Compound  Space group  Theory  Result  experiment
BaAc3Fe4O12  Amm2, orthorhombic  r2SCAN+U  maximum sphere-projected spin moment 3.82 Bohr magnetons; total energy of the lowest non-AM ordering minus that of the lowest AM ordering -13 meV per magnetic atom  -
SrFe(TeO3)2  C2/c, monoclinic  r2SCAN+U  maximum sphere-projected spin moment 3.38 Bohr magnetons  -
CrPt2Zn  I4/mmm  r2SCAN  maximum sphere-projected spin moment 3.10 Bohr magnetons  -
Cr2Pd5Pt5  C2/m, monoclinic  r2SCAN  maximum sphere-projected spin moment 3.08 Bohr magnetons  -
Y6Co2Zn  Immm, orthorhombic  r2SCAN  maximum sphere-projected spin moment 1.21 Bohr magnetons  -
CsK2Fe3(P2O7)2Cl  P-1, triclinic  r2SCAN+U  maximum sphere-projected spin moment 3.47 Bohr magnetons  -
KMoCl6  C2/c, monoclinic  r2SCAN+U+rVV10  maximum sphere-projected spin moment 0.77 Bohr magnetons; mean spin splitting ⟨ΔEs⟩ of the filled bands (topmost 1 eV) 0.017 eV; average spin splitting in the lowest 1 eV of unoccupied states 0.047 eV; total energy of the lowest non-AM ordering minus that of the lowest AM ordering 0.2 meV per magnetic atom  -
W2FeB2  Immm, orthorhombic  r2SCAN  maximum sphere-projected spin moment 1.61 Bohr magnetons  -
V6RuIr5  P2/m, monoclinic  r2SCAN  maximum sphere-projected spin moment 0.86 Bohr magnetons; total energy of the lowest non-AM ordering minus that of the lowest AM ordering -17 meV per magnetic atom  -
LuCrO3  Pnma  r2SCAN+U  maximum sphere-projected spin moment 2.38 Bohr magnetons; mean spin splitting ⟨ΔEs⟩ of the filled bands (topmost 1 eV) 0.022 eV; average spin splitting in the lowest 1 eV of unoccupied states 0.014 eV; total energy of the lowest non-AM ordering minus that of the lowest AM ordering 1.2 meV per magnetic atom  ordered moment = 2.5 μB (orthorhombic perovskite, for Cr, neutron diffraction)
Mn2Ti3O8  C2/m, monoclinic  r2SCAN+U  maximum sphere-projected spin moment 4.22 Bohr magnetons  -
K2UI4Br2  C2/m, monoclinic  r2SCAN+U  maximum sphere-projected spin moment 1.99 Bohr magnetons  -
MnRuAl2  P4/mmm, tetragonal  r2SCAN  maximum sphere-projected spin moment 3.42 Bohr magnetons  -
K3Sr2UTe6  C2/m, monoclinic  r2SCAN+rVV10  maximum sphere-projected spin moment 1.70 Bohr magnetons  -
Y6CrGe2S14  P1, triclinic  r2SCAN  maximum sphere-projected spin moment 3.28 Bohr magnetons  -
BaSr2RuO5  Immm, orthorhombic  r2SCAN  maximum sphere-projected spin moment 1.09 Bohr magnetons  -
CeNiSn  P63/mmc  r2SCAN  maximum sphere-projected spin moment 0.89 Bohr magnetons; total energy of the lowest non-AM ordering minus that of the lowest AM ordering -7.9 meV per magnetic atom  -
Ba2CuWO6  I4/mmm, tetragonal  r2SCAN+U  maximum sphere-projected spin moment 0.73 Bohr magnetons  -
FePt12Sn3  P4/mmm, tetragonal  r2SCAN  maximum sphere-projected spin moment 3.69 Bohr magnetons  -
Bi2FeTiO6  P1, triclinic  r2SCAN+U  maximum sphere-projected spin moment 3.38 Bohr magnetons  -
CuNiPtO4  Imma, orthorhombic  r2SCAN+U  maximum sphere-projected spin moment 1.63 Bohr magnetons; total energy of the lowest non-AM ordering minus that of the lowest AM ordering -17 meV per magnetic atom  -
NbV2Al2  C2/m, monoclinic  r2SCAN  maximum sphere-projected spin moment 0.63 Bohr magnetons  -
Ti4NiAu  P4/mmm, tetragonal  r2SCAN  maximum sphere-projected spin moment 0.29 Bohr magnetons  -
Eu2Pt3Si5  Ibam, orthorhombic  r2SCAN  maximum sphere-projected spin moment 6.67 Bohr magnetons; total energy of the lowest non-AM ordering minus that of the lowest AM ordering -7.4 meV per magnetic atom  -
BaMgCo2F8  P-1, triclinic  r2SCAN+U  maximum sphere-projected spin moment 2.58 Bohr magnetons  -
uranium rhodium germanium (URhGe)  Pnma, orthorhombic  r2SCAN  maximum sphere-projected spin moment 2.09 Bohr magnetons; total energy of the lowest non-AM ordering minus that of the lowest AM ordering -62 meV per magnetic atom  ordered moment = 0.4 μB (orthorhombic TiNiSi type, for U)
Zn2MnPd2O8  C2/m, monoclinic  r2SCAN  maximum sphere-projected spin moment 2.53 Bohr magnetons  -
AgCrSnSe2S2  Imm2, orthorhombic  r2SCAN  maximum sphere-projected spin moment 2.81 Bohr magnetons; total energy of the lowest non-AM ordering minus that of the lowest AM ordering -26 meV per magnetic atom  -
BaV6Se8  R-3  r2SCAN  maximum sphere-projected spin moment 1.77 Bohr magnetons  -
MnIr3  Pmmm, orthorhombic  r2SCAN  maximum sphere-projected spin moment 3.48 Bohr magnetons  -
UCu2Ge2  I4/mmm, tetragonal  r2SCAN  maximum sphere-projected spin moment 2.51 Bohr magnetons  ordered moment = 1.6 μB (ThCr2Si2 type, for U)
RbMnUTe5  Pmma  r2SCAN+rVV10  maximum sphere-projected spin moment 3.85 Bohr magnetons; total energy of the lowest non-AM ordering minus that of the lowest AM ordering -31 meV per magnetic atom  -